Simulation summary

Formula; Symmetry; System; expt.; Functional; Remark; Calculated Eg [eV]
As2NH3I4; P1; -; -; HSE06; -; 2.69
Cs2Pd3Se4; R-3m; -; -; r2SCAN; -; 1.25
barium zinc oxysulfide (BaZnOS); Cmcm; start: r²SCAN; optical gap 3.9 eV (give or take 0.3, at an unstated temperature, by diffuse-reflectance spectroscopy); GW (G₀W₀@r2SCAN); -; 3.87
BaCuNbSe4; C2; -; -; HSE06; -; 2.24
CoTeBr; P3m1; -; -; HSE06; -; 1.61
Ba3Ag2C6S4; R-3m; -; -; HSE06; -; 0.11
Lu2ReO5; I4/m; -; -; r2SCAN; -; 1.31
MgBeSi2N4; Pmn2_1; -; -; DD-r2SCANH; -; 6.94
CoNi8In5; Amm2; -; -; r2SCAN; -; 0.00
AlCrTaO6; P42nm; -; -; r2SCAN+U; -; 0.41
Ho2S3; R-3c; -; Ho2S3 (monoclinic, P21/m): band gap 2.58 eV; r2SCAN; 4f levels left out; 2.90
LiLaP2; P2_1/m; -; -; HSE06; -; 0.82
Hg3AsSe4I; P31c; -; Hg3AsSe4I (P63mc): optical gap 2.13 eV (taken as an indirect gap, at an unstated temperature, from a Tauc plot of absorption, on a single crystal); HSE06; -; 2.34
Ti4WMoGa2; P4/mmm; -; -; r2SCAN; -; 0.00
Sr2CoTeO6; P2_1/c; -; -; r2SCAN+rVV10; -; 1.44
Na2GeN2; I-42d; -; -; HSEsol; -; 3.00
Sr2GaGeN; P2_1/m; -; -; HSE06; -; 0.50
FeCrO3; P2_1/c; -; FeCrO3 (alloy, R-3c): band gap 1.67 eV (diffuse reflectance at room temperature); r2SCAN+U; -; 1.95
K2MoO4; I41/a; -; -; HSE06; -; 6.08
HfTeS; P3m1; -; -; HSE06; -; 0.33
Li2US3; C2/m; -; -; HSE06; -; 2.25
ZnAl2Te4; I-4; start: r²SCAN; -; GW (G₀W₀@r2SCAN); -; 2.99
RaThBr6; R-3; -; -; DD-r2SCANH with spin-orbit coupling; -; 6.00
Cd13Sb10; P-1; -; -; r2SCAN+rVV10; -; 0.34